When Ta3Mo3Al2C4 (space group P3m1) is calculated with PBEsol, the unit-cell edge length a is 3.053 Å, the length of lattice vector c is 18.83 Å, the crystal density is 10.19 g/cm^3 and the average nearest-neighbour interatomic distance is 2.251 Å.
We ran HSE06 on MgCd$_{5}$S$_{2}$Te$_{4}$ (space group P3m1) (at 1.5 GPa) and found that its lowest optical-branch frequency at the BZ center (negative for an imaginary mode) is 19.50 cm-1.
When scrutinyite-type tin(IV) oxide (+2.4% (001) biaxial strain) is calculated with r2SCAN, the lowest optical-branch frequency at the BZ center (negative for an imaginary mode) is 143.2 cm-1, the direction-averaged optical dielectric constant is 4.325 and the directionally averaged long-wavelength refractive index is 2.080. Experiment gives unstrained SnO2 (cassiterite, P42/mnm) a refractive index of 2.04 (at 589 nm, mean over polarisations). Experiment gives unstrained SnO2 (rutile, P42/mnm) an electronic permittivity of 3.9.
We ran HSE06 on ilmenite-type zinc tin trioxide (space group R-3) (+3% biaxial strain parallel to (0001), zero out-of-plane strain) and found that its computed electronic band gap is 2.9 eV. As measured, unstrained ZnSnO3 (R-3) has a band gap of 3.7 eV (powder, optical absorption).